{"formula": "Al4BaZn3", "sg": "P4/mmm", "xc": "HSE", "E_form [eV atom⁻¹]": -0.1}
{"formula": "FeTa3", "sg": "P4/mmm", "xc": "GGA-PBEsol", "DOS near E_F (about ±0.2 eV) [states/eV per atom]": 0.656, "mean Fermi velocity ⟨v_F⟩ [10⁵ m/s]": 4.952, "spin polarization near the Fermi level [%]": 19.52, "maximum local spin moment [Bohr magnetons]": 0.825}
{"formula": "CrCu2InO4", "sg": "C2/m", "xc": "PBEsol+DMFT", "remark": "not the ground state", "theoretical band gap [eV]": 1.2}
{"formula": "BrIP2Zn4", "sg": "I-4", "xc": "M06-SX", "theoretical band gap [eV]": 2.9}
{"formula": "Ag2GaInTe4", "sg": "I-4", "case": "at 8 GPa", "xc": "GGA-PBEsol", "theoretical band gap [eV]": 0.6, "measured": "AgGa0.5In0.5Te2 (alloy, I-42d): band gap = 1.12 eV (film, 295 K, optical absorption edge)"}
{"formula": "SeTe5Ti3", "sg": "P31m", "xc": "rVV10", "DOS near E_F (about ±0.4 eV) [states/eV per atom]": 0.554, "modulus of rigidity (Hill average) [GPa]": 19.21, "VRH Young's modulus [GPa]": 48.37, "maximum phonon frequency at Γ (simulation cell) [1/cm]": 256.7, "ΔH_mix relative to TiTe2 (P-3m1) and TiSe2 (P-3m1) [meV per atom]": 4.207, "Poisson's ratio (Hill)": 0.259}
{"formula": "PtS3Se5Sn3", "sg": "P3m1", "xc": "r²SCAN+rVV10", "hole eff. mass (directional harmonic avg.) [m0]": 1.158}
{"formula": "Ba2CdO6W", "sg": "I4/m", "case": "at 2 GPa", "xc": "SevenNet-l3i5 (machine-learned potential)", "remark": "without LO-TO splitting", "highest Γ-point phonon frequency [1/cm]": 783, "measured": "Ba2CdO6W (Fm-3m) at ambient pressure: highest zone-centre phonon = 845 cm⁻¹ (powder, Raman)"}
{"formula": "AlMgNi2", "sg": "P4/mmm", "case": "on the lattice of MgPt2Al", "xc": "HISS", "DOS near E_F (about ±0.2 eV) [states/eV per atom]": 0.399, "mean Fermi velocity ⟨v_F⟩ [10⁵ m/s]": 6.007}
{"formula": "ClMgO", "sg": "C2/m", "xc": "HSE06+BSE", "binding energy of the first direct exciton [eV]": 2.989}
{"formula": "beta-cristobalite SiO2", "sg": "I-42d", "case": "+1.5% biaxial strain in the (110) plane", "xc": "HSE", "theoretical band gap [eV]": 7.5, "measured": "unstrained SiO2 (amorphous, fused silica): band gap = 9.0 eV (298 K)"}
{"formula": "α-SSn", "case": "+3% biaxial strain in the (001) plane", "xc": "HSE", "lowest ω_opt(Γ) (< 0 if imaginary) [1/cm]": 32.45}
{"formula": "BrCl2F4IK4", "sg": "Amm2", "xc": "GAM", "average electronic part of the relative permittivity": 2.602, "polarization-averaged long-wavelength refractive index": 1.613}
{"formula": "Co2Mg6Ni3Rh", "sg": "Immm", "case": "-1% biaxial strain in the (001) plane", "xc": "r²SCAN", "DOS near E_F (about ±0.4 eV) [states/eV per atom]": 0.622, "energy difference ΔE with respect to the unstrained lattice [meV per atom]": 1.987, "direction-averaged in-plane stress σ_ip (positive for tension) [GPa]": -2.413}
{"formula": "Pb5SnTe6", "sg": "C2/m", "xc": "HSE", "remark": "without LO-TO splitting", "highest Γ-point phonon frequency [1/cm]": 107}
{"formula": "SrBi2SnO6", "sg": "R3", "case": "at 4 GPa", "xc": "GW (G₀W₀@HSE06)", "theoretical band gap [eV]": 4.4}
{"formula": "Al6InP7", "sg": "Imm2", "xc": "vdW-DF2", "remark": "doubtful", "average electron effective mass [m0]": 0.39}
{"formula": "SrNiCuZn", "sg": "R3m", "xc": "r²SCAN-L", "DOS near E_F (about ±0.2 eV) [states/eV per atom]": 0.469, "mean Fermi velocity ⟨v_F⟩ [10⁵ m/s]": 5.136}
{"formula": "Ag2AuF6Na3", "sg": "C2/m", "xc": "HSE", "remark": "doubtful: it includes the strain energy of another functional's geometry", "ΔH_mix relative to NaAgF2 (C2/m) and NaAuF2 (C2/m) [meV per atom]": -13.87}
{"formula": "CuGaSTe", "sg": "I212121", "case": "on the lattice of CuAlSTe", "xc": "r²SCAN", "average nearest-neighbor distance [Å]": 2.392, "mean bond length between the Ga site and its 4 nearest neighbours [Å]": 2.470}
{"formula": "La3S3Se2TeTl3", "sg": "Cm", "xc": "r²SCAN", "lowest ω_opt(Γ) (< 0 if imaginary) [1/cm]": 29.97, "average electronic part of the relative permittivity": 6.835, "polarization-averaged long-wavelength refractive index": 2.614}
{"formula": "Ni5Pd", "sg": "P-6m2", "xc": "GGA-PBEsol", "E_form [eV atom⁻¹]": 0.1}
{"formula": "TiRhAl5", "sg": "P4/mmm", "xc": "PET-OMat-S (machine-learned potential)", "modulus of rigidity (Hill average) [GPa]": 65.70, "VRH Young's modulus [GPa]": 165.9, "second-order elastic constant C11 [GPa]": 212.8, "second-order elastic constant C12 [GPa]": 53.44, "second-order elastic constant C13 [GPa]": 77.47, "second-order elastic constant C33 [GPa]": 206.9}
{"formula": "Rb2LiAlF6", "sg": "P-3m1", "xc": "HSE", "theoretical min. direct gap [eV]": 9.125}